{"compound": "orthorhombic MgCd2SnO4", "space_group": "Imm2, orthorhombic", "system": "at 5 GPa", "method": "BEEF-vdW", "average DOS within approximately ±0.2 eV of the Fermi level [states/eV per atom]": 0.063}
{"compound": "rhombohedral LuNi4Ga2Al", "space_group": "R-3m, rhombohedral", "method": "MS-PBEl", "average DOS within approximately ±0.2 eV of the Fermi level [states/eV per atom]": 0.480}
{"compound": "monoclinic Ti3Te4", "space_group": "C2/m, monoclinic", "system": "at 4.5 GPa", "method": "GAM", "average DOS within approximately ±0.2 eV of the Fermi level [states/eV per atom]": 0.769}
{"compound": "rhombohedral SrInB2O6", "space_group": "R-3, rhombohedral", "method": "DFT-PBEsol", "average DOS within approximately ±0.2 eV of the Fermi level [states/eV per atom]": 0.554}
{"compound": "orthorhombic MoCoNi2Si5", "space_group": "Imm2, orthorhombic", "system": "-1% biaxial strain parallel to (100)", "method": "DFT (r2SCAN)", "average DOS within approximately ±0.2 eV of the Fermi level [states/eV per atom]": 0.489, "energy relative to the unstrained structure [meV atom⁻¹]": 3.092, "mean in-plane stress (negative in compression) [GPa]": -3.601}
{"compound": "Ce2N2Cl5", "space_group": "Cmmm", "method": "TPSS", "average DOS within approximately ±0.2 eV of the Fermi level [states/eV per atom]": 1.204}
{"compound": "orthorhombic Sc3RhNi2Ge3", "space_group": "Amm2, orthorhombic", "system": "+4.5% [001]/[010] shear strain", "method": "DFT-PBEsol", "average DOS within approximately ±0.2 eV of the Fermi level [states/eV per atom]": 0.503, "energy relative to the unstrained structure [meV atom⁻¹]": 7.734, "τ [GPa]": 3.556}
{"compound": "orthorhombic Pt3AgCu4", "space_group": "Pmm2, orthorhombic", "system": "[010] axis strained by -3%, remaining dimensions unchanged", "method": "r²SCAN+D3(BJ)-ATM", "average DOS within approximately ±0.2 eV of the Fermi level [states/eV per atom]": 0.431, "energy relative to the unstrained structure [meV atom⁻¹]": 8.876, "σ (uniaxial, tension positive) [GPa]": -7.143}
{"compound": "tetragonal CaNi2AlAs", "space_group": "I-4m2, tetragonal", "method": "BEEF-vdW", "average DOS within approximately ±0.2 eV of the Fermi level [states/eV per atom]": 0.580}
{"compound": "Nb3MoN4", "space_group": "P-6m2", "system": "+0.5% biaxial strain in the (0001) plane", "method": "DFT (LDA)", "average DOS within approximately ±0.2 eV of the Fermi level [states/eV per atom]": 0.278}
{"compound": "orthorhombic IrCu2Al4", "space_group": "Cmmm, orthorhombic", "method": "AM05", "average DOS within approximately ±0.2 eV of the Fermi level [states/eV per atom]": 0.247}
{"compound": "tetragonal PdNi2Si2", "space_group": "I4/mmm, tetragonal", "system": "at 2 GPa", "method": "v2-sregTM", "average DOS within approximately ±0.2 eV of the Fermi level [states/eV per atom]": 0.605}
{"compound": "cubic IrPb2", "space_group": "Fm-3m, cubic", "method": "LAK", "average DOS within approximately ±0.2 eV of the Fermi level [states/eV per atom]": 0.412, "average band velocity magnitude at EF [10⁵ m/s]": 7.559}
{"compound": "rhombohedral ZrNb2CrC4", "space_group": "R3m, rhombohedral", "method": "DFT (r2SCAN)", "average DOS within approximately ±0.2 eV of the Fermi level [states/eV per atom]": 0.270, "spin polarisation in the vicinity of the Fermi level [%]": 10.71, "maximum site-projected spin moment [μB]": 2.481}
{"compound": "InB2P2Sb", "space_group": "P3m1", "method": "WC", "average DOS within approximately ±0.2 eV of the Fermi level [states/eV per atom]": 0.126}
{"compound": "TaPd5Zn4", "space_group": "P4/mmm", "method": "hybrid DFT (HSE06)", "average DOS within approximately ±0.2 eV of the Fermi level [states/eV per atom]": 0.279}
{"compound": "Hf3S2Te4", "space_group": "P3m1", "method": "DFT (LDA)", "average DOS within approximately ±0.2 eV of the Fermi level [states/eV per atom]": 0.204}
{"compound": "rhombohedral In3Se4", "space_group": "R-3m, rhombohedral", "system": "[1-100] axis strained by -3.6%, remaining dimensions unchanged", "method": "r²SCAN+D3(BJ)", "average DOS within approximately ±0.2 eV of the Fermi level [states/eV per atom]": 0.154, "energy relative to the unstrained structure [meV atom⁻¹]": 10.80, "σ (uniaxial, tension positive) [GPa]": -3.874}
{"compound": "tetragonal Co4PtNi4", "space_group": "I4/mmm, tetragonal", "method": "DFT (r2SCAN)", "average DOS within approximately ±0.2 eV of the Fermi level [states/eV per atom]": 0.832, "spin polarisation in the vicinity of the Fermi level [%]": -66.37, "maximum site-projected spin moment [μB]": 1.939}
{"compound": "CrFePt6", "space_group": "P4/mmm", "system": "+1.6% biaxial strain in the (110) plane, other dimensions held", "method": "DFT-PBEsol", "average DOS within approximately ±0.2 eV of the Fermi level [states/eV per atom]": 1.267, "spin polarisation in the vicinity of the Fermi level [%]": 30.04, "maximum site-projected spin moment [μB]": 3.287, "energy relative to the unstrained structure [meV atom⁻¹]": 12.16, "mean in-plane stress (negative in compression) [GPa]": 8.254}
{"compound": "UCu2Si2", "space_group": "P4/nmm", "method": "PBEsol+SOC", "average DOS within approximately ±0.2 eV of the Fermi level [states/eV per atom]": 1.462, "maximum site-projected spin moment [μB]": 1.632, "highest atom-resolved orbital moment mL in absolute value [μB]": 2.348, "experiment": "UCu2Si2 (I4/mmm): ordered moment 2 μB (for U, neutron powder diffraction)"}
{"compound": "tetragonal CrNi4Au3", "space_group": "I4/mmm, tetragonal", "method": "DFT (r2SCAN)", "average DOS within approximately ±0.2 eV of the Fermi level [states/eV per atom]": 1.030, "spin polarisation in the vicinity of the Fermi level [%]": -21.73, "maximum site-projected spin moment [μB]": 3.368}
{"compound": "rhombohedral Sc4AgNi2Zn", "space_group": "R-3m, rhombohedral", "method": "DFT (LDA)", "average DOS within approximately ±0.2 eV of the Fermi level [states/eV per atom]": 0.777}
{"compound": "orthorhombic Ni2CuTi5", "space_group": "Imm2, orthorhombic", "method": "HSE03", "average DOS within approximately ±0.2 eV of the Fermi level [states/eV per atom]": 0.990}
{"compound": "tetragonal Cu2MnGeS4", "space_group": "I-42m, tetragonal", "system": "(001) biaxial strain, ε∥ = +2%, ε⊥ = 0", "method": "DFT-PBEsol", "average DOS within approximately ±0.2 eV of the Fermi level [states/eV per atom]": 0.092, "spin polarisation in the vicinity of the Fermi level [%]": 8.15, "maximum site-projected spin moment [μB]": 4.021, "energy relative to the unstrained structure [meV atom⁻¹]": 7.462, "mean in-plane stress (negative in compression) [GPa]": 3.292, "experiment": "unstrained Cu2MnGeS4 (Pmn21): ordered moment 4.3 μB (for Mn, neutron diffraction)"}
{"compound": "monoclinic Ti3Nb2Mo2", "space_group": "C2/m, monoclinic", "method": "DFT (r2SCAN)", "average DOS within approximately ±0.2 eV of the Fermi level [states/eV per atom]": 1.148}
{"compound": "InYAl", "space_group": "P-62m", "method": "DFT (r2SCAN)", "average DOS within approximately ±0.2 eV of the Fermi level [states/eV per atom]": 0.580}
{"compound": "orthorhombic CoPtNiSi3", "space_group": "Pmm2, orthorhombic", "system": "-1% biaxial strain parallel to (100)", "method": "DFT (r2SCAN)", "average DOS within approximately ±0.2 eV of the Fermi level [states/eV per atom]": 0.526, "energy relative to the unstrained structure [meV atom⁻¹]": 0.829, "mean in-plane stress (negative in compression) [GPa]": -0.795}
{"compound": "PdO2F", "space_group": "C2221", "system": "+3% biaxial strain in the (010) plane, other dimensions held", "method": "DFT-PBEsol", "average DOS within approximately ±0.2 eV of the Fermi level [states/eV per atom]": 0.543, "energy relative to the unstrained structure [meV atom⁻¹]": 8.994, "mean in-plane stress (negative in compression) [GPa]": 3.519}
{"compound": "Pb2FeTaO6", "space_group": "P4/mmm", "system": "-3.6% biaxial strain in the (110) plane, other dimensions held", "method": "DFT (r2SCAN)", "remark": "not the ground state", "average DOS within approximately ±0.2 eV of the Fermi level [states/eV per atom]": 0.107, "spin polarisation in the vicinity of the Fermi level [%]": -51.27, "maximum site-projected spin moment [μB]": 3.993, "energy relative to the unstrained structure [meV atom⁻¹]": 47.82, "mean in-plane stress (negative in compression) [GPa]": -17.57, "experiment": "unstrained Pb2FeTaO6 (alloy, R3m): ordered moment 3.08 μB (for Fe, 10 K, neutron powder diffraction)"}
{"compound": "hexagonal BaRh3Cd2", "space_group": "P6/mmm, hexagonal", "method": "HSE12+SOC", "average DOS within approximately ±0.2 eV of the Fermi level [states/eV per atom]": 0.446}
{"compound": "orthorhombic WRu2Co", "space_group": "Pmm2, orthorhombic", "method": "DFT-PBEsol", "average DOS within approximately ±0.2 eV of the Fermi level [states/eV per atom]": 0.820}